hafnium silicate in Cmmm, No. 65 | SevenNet-l3i5 (machine-learned potential) | volume: 10.3 Å³ per atom [experiment: HfSiO4 (I41/amd): volume 10.73 Å³/atom (diffraction)]
HfSnTe2Se2 in C2, No. 5 | DFT-PBE (remark: without LO-TO splitting) | top optical phonon: 226 cm⁻¹
FeInO3 in R32, No. 155 | DFT-HSE06 (remark: not the ground state) | net moment: 1.00 μB per atom
CuAuClI in Pmm2, No. 25 | vdW-DF-cx | energy of formation: -0.11 eV per atom